Computed values

rVV10 gives monoclinic MoS₂ in C2/m, no. 12 a shear modulus (Hill average) of 33.78 GPa, a Young's modulus (Hill average) of 84.80 GPa and a Poisson's ratio (Hill average) of 0.255. In the lab, MoS2 (phase not stated) shows a Young's modulus of 270 GPa (2D material).
DFT (LDA) predicts that orthorhombic Co₃Ir in Imm2, no. 44 has a volume of 11 Å³ per atom.
SevenNet-0 (machine-learned potential) predicts that rhombohedral Ga₅P₂BiSb₂ in R3m, no. 160 (remark: without LO-TO splitting) has a highest zone-center phonon frequency of 339 cm⁻¹.
hybrid DFT (HSE06) gives monoclinic Sn₄Mg₄TeSSe₆ in Cm, no. 8 (same cell size and shape as Mg₄Zn₄TeSSe₆) a calculated band gap of 0.6 eV.
DFT-PBEsol gives triclinic Mg₁₀N₄SeS₃ in P1, no. 1 (remark: without LO-TO splitting) a highest zone-center phonon frequency of 547 cm⁻¹.
MS0 predicts that HfO3 in Cmcm (+1% biaxial strain in the (010) plane) has a median energy of the optical transitions of 9.950 eV.
r2SCAN+rVV10 gives orthorhombic CClF₃ in Cmc2₁, no. 36 (at 6 GPa) a calculated band gap of 7.2 eV.
SG4 gives triclinic ordered Mg₀.₅Zn₀.₅Se in P1, no. 1 an energy relative to the Pmc21 order of 2.254 meV/atom.
DFT (r2SCAN) predicts that rhombohedral CrVTi₃N₅ in R3m, no. 160 has a density of states within about 0.2 eV of the Fermi level of 0.467 states/eV per atom, a spin polarisation near the Fermi level of 16.29 % and a largest spin moment on one atom of 2.640 μB.
r2SCAN+D3(BJ) gives orthorhombic SO₂ in Aea2, no. 41 a mean electron effective mass of 2.41 electron masses.
DFT (LDA) predicts that AmSb in R-3m has a volume of 29 Å³ per atom. In the lab, AmSb (Fm-3m) shows a volume of 30.37 Å³/atom (diffraction).
PBEsol+SOC predicts that ZrWGe in P4/nmm (remark: doubtful: it includes the strain energy of another functional's geometry) has a formation energy of -0.5 eV per atom.